Computed values

In2RuFeO6 (No. 146), cell parameters taken from Bi2RuFeO6 by r2SCAN (remark: doubtful: the average over energy may be far from the value at the Fermi level itself, and can even change the other way) → density of states within about 0.2 eV of the Fermi level 0.583 states/eV per atom, spin polarisation near the Fermi level 16.34 %
InBN2 (No. 187) by rev-vdW-DF2 (remark: doubtful) → lattice constant c 6.315 Å
ordered CdCuS1.5Se0.5 (No. 8) by PBEsol → density 5.145 g/cm³, mean distance to the nearest neighbour 2.325 Å, lattice constant a 14.76 Å, lattice constant b 3.857 Å, lattice constant c 6.701 Å, β of the conventional cell 116.9 °
carrollite (CuCo2S4) by LDA → density of states within about 0.4 eV of the Fermi level 0.433 states/eV per atom
Cd6HgTe7 (No. 160) by PBE+D3 → computed smallest direct gap 0.203 eV
TiGeSi (F222), +3% uniaxial strain along [001], other dimensions held by PBEsol → computed band gap 0.00 eV
WP (P-6m2) by PBEsol → density of states within about 0.2 eV of the Fermi level 0.383 states/eV per atom, mean Fermi velocity 6.821 10⁵ m/s
ordered W0.5Mo0.5O3, two-dimensional structure by PBE (remark: doubtful) → electron affinity 6.74 eV
PtNiO4 (No. 12), (100) plane strained biaxially by -3%, remaining dimensions unchanged by rev-vdW-DF2 → energy relative to the unstrained cell 27.56 meV/atom, mean in-plane stress, positive in tension -14.15 GPa
ordered Ga1.5Al0.5BN3 (No. 38) by vdW-DF-cx → volume 12.1 Å³/atom
ordered In0.5Al0.5Sb (No. 8), cell parameters taken from InGaSb2 by PBEsol+SOC → density of states within about 0.2 eV of the Fermi level 0.443 states/eV per atom
ordered Ta0.5Nb0.5C (No. 166), under uniaxial strain of +3% in the [11-20] direction by PET-OMat-S (machine-learned potential) → volume 11.5 Å³/atom
La2NiAlO6 (P4/mmm) by PBE (remark: doubtful) → magnetic moment 0.04 μB/atom
Ti2Ge2TeO (No. 99) by PBEsol (remark: doubtful) → density of states within about 0.2 eV of the Fermi level 0.246 states/eV per atom
TlGaSe2 (I222), +2% uniaxial strain along [010] by PBE → hole mass (harmonic mean over directions) 0.552 m_e, energy relative to the unstrained cell 0.838 meV/atom, uniaxial stress, positive in tension 0.516 GPa
Cs2SeBr6 (Fm-3m), -1% biaxial strain in the (001) plane by PBEsol → energy relative to the unstrained cell 0.423 meV/atom, mean in-plane stress, positive in tension -0.207 GPa
Sc2InGaSiO8 (No. 8) by MACE-MPA-0 (machine-learned potential) (remark: without LO-TO splitting) → highest zone-center phonon 740 cm-1
CuGaBTe4 (I-4), -3% uniaxial strain along [001] by AM05 → density of states within about 0.2 eV of the Fermi level 0.409 states/eV per atom, energy relative to the unstrained cell 3.255 meV/atom, uniaxial stress, positive in tension -1.135 GPa
HfNb2TaC4 (No. 160) by LDA (remark: doubtful: it includes the strain energy of another functional's geometry) → formation energy -0.80 eV/atom
LiHgSn (P63/mmc) by PBEsol (remark: doubtful) → density of states within about 0.2 eV of the Fermi level 0.417 states/eV per atom
HfSn3O8 (No. 6) by PBEsol → density 6.634 g/cm³, mean distance to the nearest neighbour 2.054 Å, lattice constant a 3.980 Å, lattice constant b 3.981 Å, lattice constant c 10.47 Å, β of the conventional cell 90.14 °
CuGaSn2O6 (Pmm2) by PBEsol → magnetic moment 0.02 μB/atom
CuFeBr4 (No. 65) by rSCAN → magnetic moment 0.79 μB/atom
ordered AlTe0.5Se0.25S0.25 (No. 156), at 0.5 gigapascals by PET-OMat-S+D3(BJ) (machine-learned potential) → volume 26.0 Å³/atom
GeTe (No. 194), cell parameters taken from SnTe by optB86b-vdW → electron effective mass 0.13 m_e
Al2NP (R3m), +0.5% uniaxial strain along [11-20] by PBE+D3(BJ) → volume 14.9 Å³/atom
LuNi5 (No. 191), sheared by +1.12% between the [0001] and [11-20] axes by PBE → mean distance to the nearest neighbour 2.476 Å, shortest distance from Ni to its first shell of neighbours 2.411 Å, longest distance from Ni to its first shell of neighbours 2.433 Å
Ti (No. 191) by PBE (remark: doubtful: the average over energy may be far from the value at the Fermi level itself, and can even change the other way) → density of states within about 0.2 eV of the Fermi level 0.968 states/eV per atom
ZrSn3O8 (No. 3) by HSEsol → computed band gap 3.69 eV
Sr3HfF10 (Pmmm) by HSE06@PBE → computed band gap 7.66 eV
InGaO3 (R-3) by PBE → computed smallest direct gap 1.677 eV [observed: InGaO3 (β-Ga2O3 type, C2/m): band gap = 3.3 eV (approximate)]
diopside (CaMgSi2O6) (C2/c), -1.5% uniaxial strain along [010] by rigid-ion Morse (force field) → volume 11.2 Å³/atom [observed: unstrained CaMgSi2O6 (C2/c): volume = 10.97 Å³/atom (diffraction)]